Calculated properties

r²SCAN run on Pd₅SnSi (palladium tin silicide) in P4/mmm, no. 123, Ge_Si, 1 of 4 replaced finished: lattice parameter a = 3.985 angstrom, c-axis lattice parameter = 6.948 angstrom, mean dopant-site bond length (CN = 8) = 2.485 angstrom, relative variation of the volume per atom = 0.724 %
r²SCAN run on IrWO₅ (iridium tungsten oxide) in Amm2, no. 38, N_O (next to 2 W), N doping level: 2.86% finished: lattice parameter a = 3.763 angstrom, b lattice parameter = 3.916 angstrom, c-axis lattice parameter = 12.37 angstrom, mean dopant-site bond length (CN = 2) = 1.821 angstrom, relative variation of the volume per atom = 0.121 %
r²SCAN run on intermetallic Zr₄FeNi in I422, no. 97 finished: lattice parameter a = 6.317 angstrom, c-axis lattice parameter = 5.584 angstrom
r²SCAN run on intermetallic MgAgCu₂ in I4/mmm, no. 139 finished: lattice parameter a = 3.867 angstrom, c-axis lattice parameter = 7.733 angstrom, D_calc = 7.445 g/cc, avg. NN distance r_NN = 2.734 angstrom, closest atom–atom distance = 2.734 angstrom
r²SCAN run on UCo3 in C2/m, Fe substituting for Co (site 1 of 3), 1 in 27 finished: lattice parameter a = 8.182 angstrom, b lattice parameter = 4.724 angstrom, c-axis lattice parameter = 8.423 angstrom, mean dopant-site bond length (CN = 6) = 2.451 angstrom, relative variation of the volume per atom = 0.005 %
r²SCAN run on Ba2Ag2AsSb in P-6m2, Ge substituting for As, 1 in 4 finished: lattice parameter a = 4.734 angstrom, c-axis lattice parameter = 9.298 angstrom, mean dopant-site bond length (CN = 3) = 2.661 angstrom, relative variation of the volume per atom = 0.701 %
r²SCAN run on chalcopyrite AgGaSe₂, Pd_Ag, 1 of 10 replaced finished: lattice parameter a = 6.022 angstrom, c-axis lattice parameter = 10.89 angstrom, mean dopant-site bond length (CN = 4) = 2.544 angstrom, relative variation of the volume per atom = -0.748 %
GGA-PBEsol run on DyCu2In in Fm-3m, Hf substituting for Dy, 1 in 8 finished: lattice parameter a = 6.509 angstrom, mean dopant-site bond length (CN = 8) = 2.693 angstrom, relative variation of the volume per atom = -1.147 %
r²SCAN run on Ga₂Al₆N₇P in P3m1, no. 156, Hg_Al (site 6 of 6), 1 of 18 replaced finished: lattice parameter a = 3.209 angstrom, c-axis lattice parameter = 20.99 angstrom, mean dopant-site bond length (CN = 4) = 2.269 angstrom, relative variation of the volume per atom = 1.293 %
GGA-PBEsol run on PrRuGe (praseodymium ruthenium germanide) in P4/nmm, no. 129 finished: lattice parameter a = 4.233 angstrom, c-axis lattice parameter = 6.727 angstrom, D_calc = 8.668 g/cc, avg. NN distance r_NN = 2.666 angstrom, closest atom–atom distance = 2.505 angstrom
r2SCAN+rVV10 run on Sn2O3 in R-3 finished: lattice parameter a = 5.314 angstrom, c-axis lattice parameter = 20.60 angstrom, D_calc = 5.644 g/cc, avg. NN distance r_NN = 2.079 angstrom, average spacing between adjacent layers = 6.867 angstrom
r2SCAN+D3(BJ) run on MoTaS₂Se₂ in P6̄m2, no. 187 finished: lattice parameter a = 3.313 angstrom, c-axis lattice parameter = 12.58 angstrom
r²SCAN run on SrHfO₃ (strontium hafnium oxide) in Cmcm, no. 63, Y_Sr (8-fold site), 1 of 8 replaced finished: lattice parameter a = 8.080 angstrom, b lattice parameter = 8.174 angstrom, c-axis lattice parameter = 8.228 angstrom, mean dopant-site bond length (CN = 8) = 2.591 angstrom, relative variation of the volume per atom = -0.702 %
r²SCAN run on intermetallic CaAu₂Al in R3̄m, no. 166, Mg_Ca, 1 of 8 replaced finished: lattice parameter a = 4.450 angstrom, c-axis lattice parameter = 14.86 angstrom, mean dopant-site bond length (CN = 14) = 3.287 angstrom, relative variation of the volume per atom = -2.008 %
HSE run on cubic antiperovskite Ca₃GeO finished: lattice parameter a = 4.717 angstrom; vs experiment: a = 4.728 Å (diffraction)
r²SCAN run on intermetallic ZrNb₃V₈ in P3m1, no. 156, Ta_V (site 2 of 4), 1 of 24 replaced finished: lattice parameter a = 5.127 angstrom, c-axis lattice parameter = 8.190 angstrom, mean dopant-site bond length (CN = 6) = 2.632 angstrom, relative variation of the volume per atom = 0.942 %
GGA-PBEsol run on intermetallic MnPd₇ in Fm3̄m, no. 225 (remark: not the ground state) finished: lattice parameter a = 7.742 angstrom
r²SCAN run on Ge₅Si₅C₂ in P1, no. 1 finished: lattice parameter a = 3.642 angstrom, b lattice parameter = 6.429 angstrom, c-axis lattice parameter = 9.719 angstrom
r²SCAN run on CaAg₂Se₂ (calcium silver selenide) in P3̄m1, no. 164 finished: lattice parameter a = 4.336 angstrom, c-axis lattice parameter = 7.122 angstrom
HSE run on beta-cristobalite SiO₂ in I4̄2d, no. 122, Fe_Si, 1 of 8 replaced finished: lattice parameter a = 5.087 angstrom, c-axis lattice parameter = 7.175 angstrom, mean dopant-site bond length (CN = 4) = 1.753 angstrom, relative variation of the volume per atom = 0.676 %
r²SCAN run on intermetallic Mo₅RuIrAl in Pmm2, no. 25 finished: lattice parameter a = 4.907 angstrom, b lattice parameter = 4.933 angstrom, c-axis lattice parameter = 4.958 angstrom
r²SCAN run on Fr₂LiAlF₆ (francium lithium aluminum fluoride) in P3̄m1, no. 164, Ba_Fr, 1 of 6 replaced finished: lattice parameter a = 6.405 angstrom, c-axis lattice parameter = 5.101 angstrom
HSE run on RbAg₃Te₂ (rubidium silver telluride) in C2/m, no. 12 finished: lattice parameter a = 10.57 angstrom, b lattice parameter = 6.098 angstrom, c-axis lattice parameter = 7.153 angstrom, D_calc = 4.786 g/cc, avg. NN distance r_NN = 2.870 angstrom, mean Rb–neighbor distance (6 nearest neighbors) = 3.853 angstrom
r²SCAN run on CV₂ in P3̄m1, no. 164, Br_C, 1 of 9 replaced finished: lattice parameter a = 2.939 angstrom, c-axis lattice parameter = 4.540 angstrom, mean dopant-site bond length (CN = 6) = 2.282 angstrom, relative variation of the volume per atom = 5.289 %
r²SCAN run on stannite Cu₂CdSiTe₄ in I4̄2m, no. 121, Ta_Cd, Ta doping level: 20% finished: lattice parameter a = 6.129 angstrom, c-axis lattice parameter = 11.89 angstrom, mean dopant-site bond length (CN = 4) = 2.699 angstrom, relative variation of the volume per atom = -0.267 %
r²SCAN run on Ge13C in I-4m2, Sb substituting for Ge (site 4 of 7), 1 in 26 finished: lattice parameter a = 3.939 angstrom, c-axis lattice parameter = 39.05 angstrom, mean dopant-site bond length (CN = 4) = 2.622 angstrom, relative variation of the volume per atom = 2.504 %
r²SCAN run on Y2Cu7Al in P-4m2, Ag substituting for Cu (site 2 of 5), 1 in 28 finished: lattice parameter a = 3.812 angstrom, c-axis lattice parameter = 11.05 angstrom, mean dopant-site bond length (CN = 8) = 2.637 angstrom, relative variation of the volume per atom = 0.912 %
HSE run on Rb₂CdSe₂O₆ in R3̄m, no. 166, Sb_Se, 1 of 6 replaced finished: lattice parameter a = 5.848 angstrom, c-axis lattice parameter = 19.87 angstrom, mean dopant-site bond length (CN = 3) = 1.878 angstrom, relative variation of the volume per atom = 2.113 %
rVV10 run on BiIn₂SbTe₆ in Cm, no. 8 finished: lattice parameter a = 7.647 angstrom, b lattice parameter = 4.406 angstrom, c-axis lattice parameter = 20.24 angstrom
r²SCAN run on intermetallic Ca₂Cu₂Ga in C2/c, no. 15 finished: lattice parameter a = 9.388 angstrom, b lattice parameter = 5.602 angstrom, c-axis lattice parameter = 7.955 angstrom, D_calc = 4.499 g/cc, avg. NN distance r_NN = 2.707 angstrom, conventional unit-cell parameter β = 102.2 degrees
r²SCAN run on YB4 in P4/mbm, Zr substituting for Y, 1 in 8 finished: lattice parameter a = 7.077 angstrom, c-axis lattice parameter = 4.004 angstrom, mean dopant-site bond length (CN = 18) = 2.795 angstrom, relative variation of the volume per atom = -1.075 %
r²SCAN run on Ti4Pt4Ge3Si in R3m finished: lattice parameter a = 4.190 angstrom, c-axis lattice parameter = 41.09 angstrom